{"formula": "Sc3CoAl3Si2", "sg": "P-62m, no. 189", "xc": "GGA-PBE", "energy of formation [eV per atom]": -0.7}
{"formula": "TiRhGe", "sg": "F-43m", "xc": "r²SCAN", "net moment [μB per atom]": 0.3}
{"formula": "Ho3InO6", "sg": "R3, no. 146", "xc": "optB86b-vdW", "energy of formation [eV per atom]": -3.2}
{"formula": "GdPt8", "sg": "R-3m, no. 166", "xc": "GGA-PBE", "energy of formation [eV per atom]": -0.3}
{"formula": "TaI3Br2", "sg": "P63/mmc, no. 194", "xc": "optB86b-vdW", "net moment [μB per atom]": 0.0}
{"formula": "U9B2N9", "sg": "Cmmm, no. 65", "xc": "r²SCAN", "density [g/cm³]": 13.64, "energy above competing phases [meV/atom]": 13, "cohesive energy [eV/atom]": 6.65, "states at Fermi level [per eV per atom]": 0.58}
{"formula": "CaCu2F8", "sg": "I422", "xc": "r²SCAN", "bulk modulus [GPa]": 39}
{"formula": "GdIr", "sg": "Pm-3m, no. 221", "xc": "r²SCAN", "largest atomic moment [μB]": 7.10, "magnetisation [T]": 1.95, "size of the spin polarisation at Fermi level [%]": 1, "lead of parallel spins over the best other order [meV per magnetic atom]": 45}
{"formula": "CsAg2F7", "sg": "C2/c, no. 15", "xc": "r²SCAN", "energy of formation [eV per atom]": -1.6}
{"formula": "tetragonal Fe2B", "sg": "I4/mcm", "xc": "GGA-PBE", "energy of formation [eV per atom]": -0.3, "measured": "formation enthalpy = -66.89 kJ/mol (powder, 298 K)"}
{"formula": "Cu3BS3", "sg": "R-3, no. 148", "xc": "HSE", "theoretical band gap [eV]": 2.3}
{"formula": "Li2HgS2", "sg": "P-4m2, no. 115", "xc": "HSE", "theoretical band gap [eV]": 2.0}
{"formula": "CsRbAg2H4", "sg": "I-4, no. 82", "xc": "DD-RSH-CAM with spin-orbit coupling", "theoretical band gap [eV]": 4.1}
{"formula": "Pd2GaSb", "sg": "Pmn21, no. 31", "xc": "the RPA on formation and cohesion (on PBEsol's orbitals)", "formation energy by the RPA [eV per atom]": -0.56, "cohesive energy by the RPA [eV per atom]": 3.66}
{"formula": "Rb2PbO3", "sg": "Cmc21, no. 36", "xc": "r²SCAN", "density [g/cm³]": 5.77, "energy above competing phases [meV/atom]": -43, "cohesive energy [eV/atom]": 3.49, "measured": "Rb2PbO3 (Pnma): density = 5.84 g/cm³ (single crystal, X-ray density, X-ray diffraction)"}
{"formula": "Rb2AgIrCl6", "sg": "Fm-3m", "xc": "r²SCAN+rVV10", "density [g/cm³]": 4.55, "energy above competing phases [meV/atom]": 0, "cohesive energy [eV/atom]": 3.42}
{"formula": "K5CuO2Te", "sg": "P4/mmm", "xc": "r²SCAN+rVV10", "net moment [μB per atom]": 0.0}
{"formula": "RbCo2O3", "sg": "Cc", "xc": "r²SCAN+U+rVV10", "density [g/cm³]": 4.89}
{"formula": "stangersite (SnGeS3)", "xc": "GGA-PBE", "density [g/cm³]": 3.42, "energy above competing phases [meV/atom]": 44, "cohesive energy [eV/atom]": 3.57, "measured": "density = 3.879 g/cm³ (monoclinic, calculated from X-ray cell)"}
{"formula": "TlMnSe2", "sg": "C2/m, no. 12", "xc": "r²SCAN", "energy of formation [eV per atom]": -0.6}
{"formula": "K2AgH3", "sg": "Cmce, no. 64", "xc": "r²SCAN", "net moment [μB per atom]": 0.0}
{"formula": "calcium ferrite-type NaCrTiO4", "xc": "r²SCAN+U", "density [g/cm³]": 4.33, "energy above competing phases [meV/atom]": -4}
{"formula": "CaCo3O4", "sg": "Pnma, no. 62", "xc": "r²SCAN+U", "largest atomic moment [μB]": 2.46, "magnetisation [T]": 0.00, "lead of parallel spins over the best other order [meV per magnetic atom]": -39.5}
{"formula": "SrPd5As3", "sg": "Cmcm, no. 63", "xc": "r²SCAN", "volume [Å³ per atom]": 19}
{"formula": "Cs3TaTe3Cl2", "sg": "P63/mcm", "xc": "a learned potential, on a structure that the potential relaxed and DFT didn't", "volume by a learned potential, on a structure that it relaxed and DFT didn't [Å³ per atom]": 34.37, "formation energy by a learned potential, on a structure that it relaxed and DFT didn't [eV per atom]": -1.283, "energy above rivals by a learned potential, on a structure that it relaxed and DFT didn't [meV per atom]": 140}
{"formula": "V2OBr4", "sg": "C2/c, no. 15", "xc": "r²SCAN+U+rVV10", "energy of formation [eV per atom]": -1.2}
{"formula": "RaSrTh2O6", "sg": "P21/m", "xc": "r²SCAN", "density [g/cm³]": 8.05, "energy above competing phases [meV/atom]": 59, "cohesive energy [eV/atom]": 6.80}
{"formula": "Mn3Os", "sg": "I4/mmm, no. 139", "xc": "GGA-PBE", "net moment [μB per atom]": 0.0}
{"formula": "Al2Cr4S7", "sg": "P1", "xc": "r²SCAN", "energy of formation [eV per atom]": -1.0}
{"formula": "Rb2CaCdBr6", "sg": "Fm-3m, no. 225", "xc": "r²SCAN+rVV10", "volume [Å³ per atom]": 34}
{"formula": "LiBaTaS4", "sg": "I-4", "xc": "r²SCAN", "energy of formation [eV per atom]": -1.6}
{"formula": "RbFeVO4", "sg": "I-4, no. 82", "xc": "r²SCAN+rVV10", "largest atomic moment [μB]": 3.18, "magnetisation [T]": 0.00, "lead of parallel spins over the best other order [meV per magnetic atom]": -14.1}